PbMgO2 [P4/nmm, No. 129], -1.6% axial strain in the [001] direction
functional: PBEsol
a-axis lattice constant: 3.981 Å
lattice constant c: 8.958 Å
volumetric mass density: 6.163 g cm⁻³
mean nearest-neighbor separation: 2.155 Å
minimum first-shell distance around Mg: 1.991 Å
largest Mg–ligand distance in the first coordination shell: 1.991 Å

1T-TaS2, +0.5% axial strain in the [1-100] direction
functional: PBE+D3(BJ)
a-axis lattice constant: 3.340 Å
lattice constant c: 5.778 Å
volumetric mass density: 7.313 g cm⁻³
mean nearest-neighbor separation: 2.466 Å
minimum first-shell distance around Ta: 2.466 Å
largest Ta–ligand distance in the first coordination shell: 2.469 Å
measured: unstrained TaS2 (1T, P-3m1): a = 3.35, c = 5.9 Å; unstrained TaS2 (1s, P-3m1): density 7.1 g/cm³ (pycnometry)

NiClI, sheet
functional: PBEsol
a-axis lattice constant: 3.662 Å
mean nearest-neighbor separation: 2.496 Å
distance between the outermost atomic planes: 2.762 Å
minimum first-shell distance around Cl: 2.429 Å
largest Cl–ligand distance in the first coordination shell: 2.429 Å

Pd2Ag3LiH4 [Amm2, No. 38]
functional: r2SCAN
a-axis lattice constant: 4.571 Å
unit-cell parameter b: 4.582 Å
lattice constant c: 10.71 Å
volumetric mass density: 8.105 g cm⁻³
mean nearest-neighbor separation: 1.818 Å
minimum first-shell distance around Pd: 1.678 Å

Sr4Ti2CrO10 [I4/mmm]
functional: PBE+U
a-axis lattice constant: 3.933 Å
lattice constant c: 28.15 Å

Cs2CuAsBr6 [P4/mmm]
functional: PBEsol
a-axis lattice constant: 5.251 Å
lattice constant c: 10.76 Å
volumetric mass density: 4.946 g cm⁻³
mean nearest-neighbor separation: 2.832 Å
minimum first-shell distance around As: 2.625 Å
largest As–ligand distance in the first coordination shell: 2.652 Å

CuLa4LiO8 [Cmmm, No. 65], +2.4% axial strain in the [100] direction
functional: LDA
a-axis lattice constant: 5.301 Å
unit-cell parameter b: 12.92 Å
lattice constant c: 5.129 Å
volumetric mass density: 7.128 g cm⁻³
mean nearest-neighbor separation: 2.102 Å
minimum first-shell distance around Cu: 1.802 Å
measured: CuLa4LiO8 (Cmmm): a = 5.251, b = 13.154, c = 5.252 Å (diffraction, on the paper's own axes)

ZnHgSe2 [P3m1, No. 156], +1% axial strain in the [0001] direction
functional: PBEsol
a-axis lattice constant: 4.132 Å
lattice constant c: 6.946 Å
volumetric mass density: 6.856 g cm⁻³
mean nearest-neighbor separation: 2.508 Å
minimum first-shell distance around Se: 2.450 Å
largest Se–ligand distance in the first coordination shell: 2.634 Å

CoKCs2O3 [P2_1/c, No. 14]
functional: PBE+U
a-axis lattice constant: 7.438 Å
unit-cell parameter b: 10.93 Å
lattice constant c: 8.270 Å
conventional unit cell angle β: 106.8 degrees

β-BiI, (001) in-plane biaxial strain of +1.5%
functional: PBE+D3(BJ)
a-axis lattice constant: 14.77 Å
unit-cell parameter b: 4.437 Å
lattice constant c: 10.46 Å
volumetric mass density: 6.940 g cm⁻³
mean nearest-neighbor separation: 3.098 Å
minimum first-shell distance around Bi: 3.054 Å
measured: BiI (C2/m): a = 14.359, b = 4.423, c = 10.481 Å (single crystal, 302 K, single-crystal X-ray diffraction, on the paper's own axes)

rocksalt NiO
functional: rev-vdW-DF2
remark: not the ground state
a-axis lattice constant: 4.152 Å
volumetric mass density: 6.930 g cm⁻³
mean nearest-neighbor separation: 2.076 Å
minimum first-shell distance around Ni: 2.076 Å
largest Ni–ligand distance in the first coordination shell: 2.076 Å
measured: a = 4.18 Å (NaCl type, phase in directionally solidified NiO-Gd2O3 eutectic, X-ray diffraction), density 6.8 g/cm³ (NaCl type, pycnometry)

NbWMo2 [Cmm2], -1.5% uniaxial strain along [100]
functional: PBE
a-axis lattice constant: 3.145 Å
unit-cell parameter b: 4.545 Å
lattice constant c: 9.098 Å
volumetric mass density: 11.97 g cm⁻³
mean nearest-neighbor separation: 2.727 Å
minimum first-shell distance around Nb: 2.763 Å